ScGe2TaO6 (Fm-3m, no. 225)
functional: PBEsol
remark: doubtful
harmonic mean of the directional hole effective masses: 1.556 m0

ilmenite-type LiTaO3
functional: PBEsol
remark: doubtful
formation energy from the elements: -2.74 eV atom⁻¹
experiment: LiTaO3 (rhombohedral, R3c): formation enthalpy -1416 kJ/mol (powder, 298 K, oxide melt solution calorimetry with thermochemical cycle)

CsTiBr3 (P63/mmc, no. 194), +3% uniaxial deformation along [1-100], cell otherwise fixed
functional: revPBE
magnetic moment per atom: 0.30 μB/atom

MgZnSn2O6 (R3, no. 146)
functional: MACE-MPA-0+D3(BJ) (machine-learned potential)
formation energy from the elements: -2.05 eV atom⁻¹

CaGa (Cmcm, no. 63)
functional: LDA
density of electronic states g(E) within roughly 0.2 eV on either side of the Fermi level: 0.545 states/eV per atom

ScPb2BiO6 (Amm2, no. 38)
functional: PBE
density: 8.364 g cm⁻³
avg. NN distance rNN: 2.146 Å
a-axis lattice constant: 8.383 Å
b-axis length: 5.978 Å
lattice constant c: 6.057 Å
mean Bi-site bond distance (CN = 4): 2.098 Å

HYO2 (Pmn21, no. 31)
functional: PBEsol
calculated band gap: 4.95 eV

WMoTe4 (P21/m)
functional: PBE+D3(BJ)
volume per atom: 24.5 Å3/atom

tetragonal ZrO2, ε_biax = -1.5% in the (110) plane
functional: PBE
strain perpendicular to the (110) plane: 0.611 %

CsGeBr3 (Pm-3m, no. 221), with the lattice vectors of CsSnBr3
functional: LDA
CBM effective mass: 0.15 m0

Sc2InAlO6 (R3, no. 146)
functional: PBE
Debye temperature from elastic constants: 597.8 K

Ba2ZrTiO6 (P4/mmm, no. 123)
functional: rigid-ion Morse (force field)
remark: without LO-TO splitting
highest phonon wavenumber at q = 0 (without LO–TO splitting): 855 cm⁻¹

Zn3SeTe2 (P3m1, no. 156)
functional: PET-OMat-S+D3(BJ) (machine-learned potential)
volume per atom: 26.3 Å3/atom

ordered Sn0.875Si0.125 (P3m1, no. 156), ε_biax = +0.75% in the (0001) plane
functional: r2SCAN
a-axis lattice constant: 4.575 Å
lattice constant c: 14.86 Å
density: 5.298 g cm⁻³
avg. NN distance rNN: 2.764 Å
distance from silicon to the closest atom in its first coordination shell: 2.633 Å
longest Si–neighbour distance in the first coordination sphere: 2.744 Å

Th2In (I4/mcm)
functional: PET-OMat-S (machine-learned potential)
remark: without LO-TO splitting
highest phonon wavenumber at q = 0 (without LO–TO splitting): 168 cm⁻¹

HfZr4TiN6 (Cm, no. 8)
functional: PBE
distance from zirconium to the closest atom in its first coordination shell: 2.256 Å
longest Zr–neighbour distance in the first coordination sphere: 2.335 Å

PdAuAgBi (R-3m), at 5 GPa
functional: PBEsol
density of electronic states g(E) within roughly 0.2 eV on either side of the Fermi level: 0.298 states/eV per atom

Cd2ZnTe3 (I-4m2, no. 119), uniaxial strain ∥ [001]: -3%
functional: LDA
volume per atom: 31.1 Å3/atom

beta-Si3N4, P63/m before relaxation
functional: rSCAN
volume per atom: 10.3 Å3/atom
experiment: volume 10.39 Å³/atom (150 K, diffraction)

Ta2O5 (Pmm2, no. 25), uniaxial strain ∥ [010]: -1.6%
functional: PBE
volume per atom: 12.6 Å3/atom
experiment: unstrained Ta2O5 (Pmmm): volume 12.73 Å³/atom (diffraction)

GeSi3C3Sn (Pmm2, no. 25), +3% uniaxial deformation along [100], cell otherwise fixed
functional: PET-MAD-S 1.6 (machine-learned potential)
strain energy Es: 11.31 meV per atom
stress along the uniaxial loading direction (positive for tension): 8.482 GPa

LiCo6B4 (P-6m2), on the lattice of LiCo6P4
functional: PBE
remark: doubtful: a control may not isolate what it is meant to, or may not be quite as described
density of electronic states g(E) within roughly 0.4 eV on either side of the Fermi level: 1.063 states/eV per atom

ordered MoS1.5Se0.5 (Pmn21, no. 31)
functional: GFN1-xTB (tight binding)
remark: doubtful: it relaxed to a cell whose proportions differ from the given one's by over 8%
energy relative to the Pmm2 ordering: -0.109 meV per atom

NiAs-type NiSb
functional: PBE
density: 8.493 g cm⁻³
avg. NN distance rNN: 2.608 Å
a-axis lattice constant: 3.971 Å
lattice constant c: 5.168 Å
mean Ni-site bond distance (CN = 8): 2.620 Å
experiment: density 8.74 g/cm³ (hexagonal, 298 K), a = 3.942, c = 5.155 Å (NiAs type (B8), 50 at.% Sb)

Ti3N2O3 (Cmc21), +2.4% biaxial strain in the (001) plane
functional: PBE
volume per atom: 12.1 Å3/atom

WMo3S5Se3 (Pm, no. 6), shear strain of +4.5% between the [010] and [001] directions
functional: GFN1-xTB (tight binding)
remark: doubtful: it relaxed to a cell whose proportions differ from the given one's by over 8%
strain energy Es: 1.085 meV per atom
shearing stress: 0.374 GPa

zinc blende CdSe (F-43m, no. 216), +1.5% (111) biaxial strain, out-of-plane dimension fixed
functional: PBE+D4
strain energy Es: 4.546 meV per atom
average in-plane normal stress (+ tensile, − compressive): 1.621 GPa

ordered Mo0.75W0.25Se2 (Pmm2, no. 25), ε_biax = +1.5% in the (010) plane
functional: LDA
harmonic mean of the directional hole effective masses: 0.809 m0

Ba2ScTaO6 (Pmm2, no. 25)
functional: PBE
remark: without LO-TO splitting
highest phonon wavenumber at q = 0 (without LO–TO splitting): 720 cm⁻¹

CdZn5S3Se3 (Cm, no. 8)
functional: Stillinger-Weber (force field)
volume per atom: 22.2 Å3/atom

Na4Au2SbAs (Amm2), -0.75% biaxial strain in the (100) plane
functional: PBE
harmonic mean of the directional hole effective masses: 0.288 m0
strain energy Es: 0.588 meV per atom
average in-plane normal stress (+ tensile, − compressive): -0.410 GPa

Sn3Zn2O5 (I4/mmm, no. 139)
functional: MACE-MPA-0 (machine-learned potential)
remark: without LO-TO splitting
highest phonon wavenumber at q = 0 (without LO–TO splitting): 529 cm⁻¹